formula; space group; theory; remark; result; expt.
cubic LiI (lithium iodide); No. 225; PBE+D3; -; volume 25.2 Å³/atom; volume 27.00 Å³/atom (diffraction)
cubic strontium titanate; -; BEEF-vdW; the highest polar mode's; TO phonon at Γ 504 cm⁻¹; -
monoclinic AlCl3 (aluminum chloride); No. 12; optB88-vdW; -; computed least direct gap 5.09 eV; -
α-MoSi2; I4/mmm; r2SCAN+D3; -; "isotropic shear modulus 204 GPa; isotropic Young's modulus 472 GPa; isotropic Poisson's ratio 0.156; elastic constant C11 434 GPa; elastic constant C12 121 GPa; elastic constant C13 97.3 GPa"; shear modulus 162.9 GPa (tetragonal, 298 K, about 95% dense, 5.966 g/cc), Young's modulus 440 GPa (at room temperature), Poisson's ratio 0.17 (298 K, approximate value), C11 417 GPa, C12 115 GPa (C11b, single crystal, 0 K values), C13 87.5 GPa (C11b, single crystal, 0 K values)